Simulation summary

[WC] TaNb4N5 in P-6m2: calculated electronic band gap = 0.00 eV
[GGA-PBEsol] Cd3Zn2Se3Te2 in Cm: calculated electronic band gap = 0.39 eV
[PBEsol+D3(BJ)] K2Na2SiCN4 in Cm: calculated electronic band gap = 1.04 eV
[GW (G0W0 from HSE06)] LiNbO2 in P63/mmc, -3% [11-20] uniaxial strain, lateral dimensions fixed: calculated electronic band gap = 2.61 eV
[r²SCAN] ilmenite ZnSnO3, (0001) biaxial strain, ε = +3%: calculated electronic band gap = 1.84 eV [experiment: unstrained ZnSnO3 (R-3): band gap = 3.7 eV (powder, optical absorption)]
[r²SCAN] InGaB2N3Sb in Cm: calculated electronic band gap = 0.00 eV
[HSE] ZrHf2Ru3 in P4/mmm: calculated electronic band gap = 0.00 eV
[BEEF-vdW] Ba2CdAl2O6 in C2/m: calculated electronic band gap = 2.20 eV
[optB88-vdW] Sn5S2Te3 in Cm, -2% biaxial strain in the (001) plane: calculated electronic band gap = 0.00 eV
[PBEsol+SOC] Mg2Ni3As in R-3m: calculated electronic band gap = 0.00 eV
[HSE] chalcopyrite CuGaS2 in I-42d: calculated electronic band gap = 2.15 eV [experiment: band gap = 2.4 eV]
[HSE] Li2TeS3 in Cc: calculated electronic band gap = 2.04 eV [experiment: Li2TeS3 (P21/c): optical gap = 1.95 eV (at an unstated temperature, from the optical absorption spectrum)]
[HISS+SOC] SiGe7 in P3m1: calculated electronic band gap = 0.88 eV
[r²SCAN] GaBAs2 in R3m, (10-10) biaxial strain, ε = +1%: calculated electronic band gap = 0.50 eV
[HSE03] Li3Ru in P63/mmc: calculated electronic band gap = 0.00 eV
[r2SCAN-L] LaAuGa6 in P4/mmm, (100) biaxial strain, ε = -2%: calculated electronic band gap = 0.00 eV
[HSE] B2 FeSi, (111) biaxial strain, ε = -2%: calculated electronic band gap = 0.00 eV [experiment: unstrained FeSi (cubic B20, P213): band gap = 0.07 eV (single crystal, 10 K, infrared reflectivity with Kramers-Kronig analysis)]
[vdW-DF-cx] ZrWS4 in P-6m2: calculated electronic band gap = 0.00 eV
[HSE] La2SSeH2 in P-3m1: calculated electronic band gap = 2.95 eV
[BEEF-vdW] Ge2S3Te in Pm: calculated electronic band gap = 0.00 eV
[sX-LDA] CuAgZnSiSe4 in I-4: calculated electronic band gap = 1.56 eV
[r²SCAN] In5AlN6 in P-4m2: calculated electronic band gap = 0.29 eV
[HSE] ZnZr2Ti in P4/mmm: calculated electronic band gap = 0.00 eV
[AM05] TiNbCN in Pmma: calculated electronic band gap = 0.00 eV